Crystal, Space group, Case, Theory, Remark, Result, measured
NiCo3Ag3Cu, P-4m2, -, DFT-LDA, doubtful: it includes the strain energy of another functional's geometry, enthalpy of formation 0.35 eV/atom, -
Ba3MoO6, #12, -, HSE06 hybrid DFT, -, effective mass of electrons 0.80 m_e, -
ordered Rb0.5K0.5LiCdTe2, #21, -, DFT (PBEsol), -, "lowest zone-center optical phonon frequency (negative if imaginary) 37.89 cm^-1; orientationally averaged electronic relative permittivity εr,∞ 6.217; orientationally averaged refractive index in the long-wavelength limit 2.493", -
Al3NO7, #160, -, r2SCAN meta-GGA, -, density 3.051 g/cm³; mean nearest-neighbour distance 1.594 Å; length of lattice vector a 7.557 Å; unit cell dimension c 6.832 Å; mean distance between the nitrogen site and the 4 closest atoms 1.551 Å, -
Ba2Pd4AuBi3, P-4m2, -, AM05, -, density of states within about 0.2 eV of the Fermi energy 0.479 states/eV per atom, -
In7PN4Sb2, #160, -, DFT (PBEsol), -, enthalpy of formation 0.14 eV/atom, -
PuF3, #176, -, SevenNet-0 (machine-learned potential), -, K0 51 GPa, -
ScMn2Zn4, #139, -, r2SCAN meta-GGA, not the ground state, net spin moment 1.01 μB/atom, -
ZrMnZn3Hg, #160, -, r2SCAN meta-GGA, doubtful, cell volume per atom 16.8 Å3/atom, -
SbAs3Te6, #11, -, PET-MAD-S 1.6 (machine-learned potential), -, K0 14 GPa, -
3C-AlN, -, sheared by +3% between the [110] and [001] axes, MGGAC, doubtful, effective mass of electrons 0.38 m_e, -
Mo4SiC2P, #187, -, r2SCAN meta-GGA, -, enthalpy of formation -0.16 eV/atom, -
ordered VS0.8Se1.2, #156, under uniaxial strain of -2.4% in the [1-100] direction, rev-vdW-DF2, -, cell volume per atom 18.2 Å3/atom, -
C6H6Al2F2O4, #2, -, rVV10, -, effective mass of electrons 1.32 m_e, -
LuAgPb, #186, -, HSE06 hybrid DFT, doubtful: it includes the strain energy of another functional's geometry, enthalpy of formation -0.42 eV/atom, -
InGa5P2Sb4, #156, -, r2SCAN meta-GGA, -, length of lattice vector a 4.212 Å; unit cell dimension c 20.99 Å; density 5.211 g/cm³; mean nearest-neighbour distance 2.540 Å; shortest In–neighbor distance in the first coordination shell 2.730 Å; longest In–X distance (X = first-shell neighbor) 2.807 Å, -
Co6LiZnGa4, #139, +1% equibiaxial strain in (100), HSE06 hybrid DFT, -, cell volume per atom 11.5 Å3/atom, -
RuFeP2, #11, +1% equibiaxial strain in (001), DFT (PBEsol), -, length of lattice vector a 5.366 Å; unit cell dimension b 3.079 Å; unit cell dimension c 5.905 Å; density 7.451 g/cm³; mean nearest-neighbour distance 2.266 Å; shortest Ru–neighbor distance in the first coordination shell 2.355 Å, -
Sr2AuAsO6, #12, -, DFT (PBEsol), -, aggregate shear-wave velocity VS 2.489 km/s; Debye temperature from elastic constants 352.6 K, -
Y3CoTe, #11, -, DFT (PBEsol), -, enthalpy of formation -0.68 eV/atom, -
TiP-type HfAs, -, +3% equibiaxial strain in (0001), DFT-LDA, -, cell volume per atom 19.5 Å3/atom, -
MgNiGaO4, #74, -, DFT (PBEsol), -, cell volume per atom 9.8 Å3/atom, -
Ni12AlBi3, #123, -, r2SCAN+rVV10, -, cell volume per atom 12.8 Å3/atom, -
NaBe4As3, #123, -, HSE06 hybrid DFT, -, calculated Eg 0.77 eV, -
YScSe2O6F2, #6, -0.8% equibiaxial strain in (010), DFT (PBEsol), -, cell volume per atom 15.1 Å3/atom, -
CdSnCl6, #149, -, MACE-MPA-0 (machine-learned potential), -, enthalpy of formation -1.05 eV/atom, -
AlHf2NbO8, #119, -, SCAN, -, calculated minimum vertical band gap 2.952 eV, -
Ba2Au2Sn, #15, -, SevenNet-0 (machine-learned potential), -, Hill shear modulus 11.95 GPa; isotropic Young's modulus in the Voigt–Reuss–Hill (VRH) scheme 32.02 GPa; Poisson's ratio (Voigt–Reuss–Hill average) 0.340; polycrystalline longitudinal sound velocity 2.440 km/s; aggregate shear-wave velocity VS 1.202 km/s; Debye temperature from elastic constants 127.1 K, -
SrPbSnO4, #63, constrained to the SrCaSnO4 lattice, vdW-DF2, -, calculated minimum vertical band gap 3.000 eV, -
Nb3SnO6, #182, -, MACE-MPA-0 (machine-learned potential), without LO-TO splitting, ω_max(Γ) 564 cm^-1, -
Ti, #166, -, PET-OMAD-S (machine-learned potential), -, cell volume per atom 16.7 Å3/atom, Ti (P63/mmc): volume = 17.66 Å³/atom (diffraction)
Hf2NbC2N, Imm2, -, LDA (VWN), -, density of states within about 0.2 eV of the Fermi energy 0.290 states/eV per atom, -